First-principles data

PET-OMat-S (machine-learned potential) gives CoAl in R-3m a cell volume per atom of 12.4 Å3/atom.

DFT-PBEsol gives HfGeSi4N8 in Pm a cell volume per atom of 11.7 Å3/atom.

DFT-PBEsol gives SiGe in Cm a cell volume per atom of 21.4 Å3/atom.

GFN1-xTB (tight binding) predicts that Al4AsP3 in P6_3mc has a cell volume per atom of 21.4 Å3/atom.

MACE-MPA-0 (machine-learned potential) predicts that ScInGa2O6 (scandium indium gallium oxide) in R3 has a cell volume per atom of 11.3 Å3/atom.

DFT-PBE gives Sn2GeSi3N8 in Pm a cell volume per atom of 12.9 Å3/atom.

MACE-MPA-0 (machine-learned potential) predicts that Mg4ZnHg3Se2Te6 in Cm has a cell volume per atom of 33.2 Å3/atom.

vdW-DF2 predicts that In2Hf2O7 in C2/m has a cell volume per atom of 16.4 Å3/atom.

DFT (LDA) predicts that GaAlN2 in Pmn21 has a cell volume per atom of 10.9 Å3/atom.

DFT-PBEsol predicts that Sc3InN4 in R-3m has a cell volume per atom of 11.5 Å3/atom.

DFT (r2SCAN) gives calcium dicarbide in I4/mmm a cell volume per atom of 15.9 Å3/atom. Measurements on CaC2 (P-1) find a volume of 16.32 Å³/atom (diffraction).

DFT-PBEsol predicts that galena (lead monosulfide) has a cell volume per atom of 25.8 Å3/atom. Experiment gives it a volume of 25.91 Å³/atom (150 K, diffraction).

DFT-PBEsol predicts that KAlTe2 (potassium aluminum telluride) in I4/mcm has a cell volume per atom of 31.1 Å3/atom.

PET-MAD-S 1.6 (machine-learned potential) gives TaNbC2 (tantalum niobium carbide) in C2/m a cell volume per atom of 11.2 Å3/atom.

DFT-PBEsol predicts that SnZnSi2O6 in C2/c has a cell volume per atom of 13.4 Å3/atom.

DFT (r2SCAN) predicts that GaB3As4 in P-43m has a cell volume per atom of 15.9 Å3/atom.

rigid-ion Morse (force field) gives Mg3Zn2O5 (magnesium zinc oxide) in Immm a cell volume per atom of 9.3 Å3/atom.

DFT-PBE predicts that AgAl3 in P2/c has a cell volume per atom of 16.9 Å3/atom.

MACE-MPA-0 (machine-learned potential) predicts that PtPdGeSi in Pmn21 has a cell volume per atom of 15.8 Å3/atom.

DFT-PBEsol gives TiNbCu2 intermetallic in P2/m a cell volume per atom of 14.1 Å3/atom.

DFT-PBE predicts that Pb3Sn2S5 (lead tin sulfide) in C2/m has a cell volume per atom of 26.3 Å3/atom.

DFT-PBEsol gives Co3Ge2S2 in R-3m a cell volume per atom of 13.2 Å3/atom.

DFT-PBEsol gives wurtzite indium monoantimonide a cell volume per atom of 34.7 Å3/atom. Measurements on InSb (F-43m) find a volume of 34.12 Å³/atom (diffraction).

MACE-MPA-0 (machine-learned potential) gives CdIn2Se4 in P-42m a cell volume per atom of 30.8 Å3/atom.

DFT-PBEsol gives Co2GeSi in P21 a cell volume per atom of 11.4 Å3/atom.

SevenNet-l3i5 (machine-learned potential) gives In2Sc2GaAlN6 in Cm a cell volume per atom of 13.8 Å3/atom.

DFT-PBE predicts that PtAuSn8 in C222 has a cell volume per atom of 25.6 Å3/atom.

DFT (r2SCAN) predicts that hcp Ir in P63/mmc has a cell volume per atom of 14.4 Å3/atom. In experiments on Ir (Fm-3m), the volume is 14.15 Å³/atom (diffraction).

DFT (r2SCAN) gives LiCaMg3B3N6 in R-3m a cell volume per atom of 10.6 Å3/atom.

DFT-PBEsol predicts that LiNbO3-type magnesium titanium trioxide has a cell volume per atom of 10.2 Å3/atom. As measured, MgTiO3 (R-3) has a volume of 10.26 Å³/atom (diffraction).

WC predicts that HfZrGe2O8 in Pm has a cell volume per atom of 11.0 Å3/atom.

PET-MAD-S 1.6 (machine-learned potential) gives Ga2AlSbAs2 in P3m1 a cell volume per atom of 24.8 Å3/atom.